Computed values

compound  space group  system  theory  remark  result  measured
RhPt  R-3m  neutral O interstitial, 32-atom cell, Pt-rich  PBEsol  doubtful  ΔE_f 2.31 eV  -
MoAlB MAB phase  Cmcm  (001) surface, 6.2 Å film  r2SCAN  -  work function φ 4.42 eV  -
InGaS3  Cc  -  r2SCAN  -  average nearest-neighbor distance around Ga (CN = 4) 2.299 Å  -
Al4GeO8(001)  C2/m  7.6 Å film  PBE  -  calculated E_gap 1.69 eV  -
KI (potassium iodide)  Immm  Te replacing I, under -2.25% of biaxial strain in the (110) plane, 12.5% Te  PBEsol  -  net spin magnetisation per cell 1 Bohr magnetons; highest spin magnetic moment among all atomic sites 0.410 Bohr magnetons  -
Mg2ZnO3  P-3m1  Cd replacing Zn, 1 in 6  r2SCAN  -  lattice parameter a 3.490 Å; cell parameter along the c axis 12.89 Å; doped-site bond distance d_avg, averaged over the 5 nearest neighbours 2.216 Å; ΔV_atom/V_atom 2.230 %  -
zincblende SiGe  -  neutral interstitial H, 54-atom cell  PBE  doubtful: the moment doesn't fit the electron count, so bands are partly filled on this k-mesh  net spin magnetisation per cell 0.725 Bohr magnetons; highest spin magnetic moment among all atomic sites 0.038 Bohr magnetons  -
CoAl7(110)  P2/m  4.8 Å film  LDA  -  calculated E_gap 0.00 eV  -
Ag4BrClI2  I4mm  -  LDA  -  harmonic mean of the directional hole effective masses 0.442 mₑ  -
LaY2AlO6  Cmc2_1  -  SevenNet-0 (machine-learned potential)  -  bulk elastic modulus 121 GPa  -
CoAuIn4  R-3m  (11-20) surface, 4.5 Å film  PBE  -  work function φ 4.04 eV  -
Pd (palladium)  -  (001) facet, 5.9 Å film  PBEsol  -  work function φ 5.19 eV  Pd (Fm-3m): work function 4.97 eV (after 1000 h outgassing at 900 K, photoelectric)
In4AlN2Sb3(11-20)  R3m  4.1 Å film  PBE  -  calculated minimum vertical band gap 1.079 eV  -
VPt3Se8  P-3m1  isolated sheet, 1 layer  LDA  doubtful: it includes the strain energy of another functional's geometry  formation enthalpy -0.25 eV/atom  -
Zr3TiN4  P4/mmm  P substituting for N (next to 1 Ti and 5 Zr), 1 in 16  PET-OMAD-S (machine-learned potential)  -  substitutional energy 3.54 eV  -
ZnPS3  C2/m  -  r²SCAN+D3(BJ)  -  lattice parameter a 5.932 Å; lattice parameter b 10.27 Å; cell parameter along the c axis 6.716 Å; crystal density 3.268 g/cc; mean nearest-neighbor separation 2.126 Å; conventional unit-cell parameter β 107.0 deg  a = 5.958, b = 10.325, c = 6.765 Å (monoclinic layered, single crystal, single-crystal XRD, on the paper's own axes), density 3.18 g/cm³ (monoclinic)
Mg3ZnO4  R-3m  neutral Zn vacancy, 32-atom cell  LDA  -  average outward breathing displacement of the defect's nearest neighbours 0.076 Å; greatest distance moved by any host atom 0.097 Å  -
NbTiO4(010)  Cmmm  6.8 Å film  r2SCAN  -  DOS within ~0.2 eV of E_F 0.677 states/eV per atom  -
beta-strontium disilicide(110)  I4_1/amd  4.7 Å film  PBE+D4  doubtful: it includes the strain energy of another functional's geometry  surface energy γ 0.77 J/m²  -
MoSTe  Cm  neutral S vacancy (site 2 of 3), 27-atom cell, from the pure elements  MACE-MPA-0 (machine-learned potential)  doubtful: it includes the strain energy of another functional's geometry  ΔE_f 2.62 eV  -
PaCl5  C2/c  neutral Cl vacancy (site 1 of 3), 36-atom cell  rVV10  -  average outward breathing displacement of the defect's nearest neighbours 0.310 Å; greatest distance moved by any host atom 0.835 Å  -
zinc-blende GaAs  F-43m  Al substituting for Ga, 1 in 16  PBE+D3(BJ)  doubtful: it includes the strain energy of another functional's geometry  substitutional energy -0.21 eV  -
In2GaAlP4  I-4  neutral In-on-Al antisite, 32-atom cell  PBE0@PBE  -  calculated widest DOS gap near the Fermi level E_F 2.829 eV; calculated energy gap between occupied and unoccupied states 2.829 eV  undoped Al0.25Ga0.25In0.5P (alloy, F-43m): band gap 2.25 eV (disordered alloy, at direct-indirect crossover composition)
In2SbI  -  isolated sheet  PBEsol  doubtful  ionization potential (IP) 4.55 eV  -
β-NaFeO2-type lithium indium diselenide(010)  -  17.1 Å film  PBE  -  electron affinity 4.30 eV  -
NbSSe  P-3m1  isolated sheet, 1 layer  PBE+D3(BJ)  doubtful  work function φ 5.84 eV  -
CaN2 (calcium diazenide)  I4/mmm  (100) facet, 9.0 Å film  PBE+D3  -  work function φ 2.60 eV  -
CSi7  P-4m2  N replacing C, 1 in 4  LAK  -  DOS within ~0.4 eV of E_F 0.069 states/eV per atom  -
Ti2ReRu  Fm-3m  (110) surface, 4.4 Å film  PET-OMat-S (machine-learned potential)  -  surface energy γ 2.54 J/m²  -
Sr2CaMoO6  Fm-3m  -  PBE  doubtful  effective mass of electrons 0.88 mₑ  -
AuCoAs2(11-20)  P-3m1  5.8 Å film  PBE  -  mean nearest-neighbor separation 2.410 Å; height difference between the highest and lowest nuclei in the film 3.887 Å; minimum distance between any two atoms 2.289 Å  -
In4P2AsSb  R3m  Ge substituting for In (next to 3 P and 1 Sb), 1 in 16  r²SCAN+D3(BJ)  doubtful  net spin magnetisation per cell 0.259 Bohr magnetons; highest spin magnetic moment among all atomic sites 0.036 Bohr magnetons  -